First-principles data

crystal; space group; experiment; theory; formation energy [eV atom⁻¹]
CrB-type calcium monosilicide; Cmcm; formation enthalpy = -99.2 kJ/mol (give or take 0.023, at 298 K, from vapour pressures by Knudsen effusion); DFT (PBE); -0.54
tetragonal VIr; -; -; r2SCAN meta-GGA; -0.56
ScNbGaC; P6_3mc; -; r2SCAN meta-GGA; -0.68
CdIn; P4/mmm; -; r2SCAN meta-GGA; 0.03
sulvanite-type copper niobium sulfide; -; -; HSE06 hybrid DFT; -0.74
HgTh2N2Te2; P4_2/nmc; -; HSE06 hybrid DFT; -1.45
sodium hexafluorophosphate; P1; -; r2SCAN+rVV10; -2.97
tungsten dioxydibromide; Fmm2; WO2Br2 (phase not stated): formation enthalpy = -170.3 kcal/mol (298 K); r2SCAN+D4; -1.57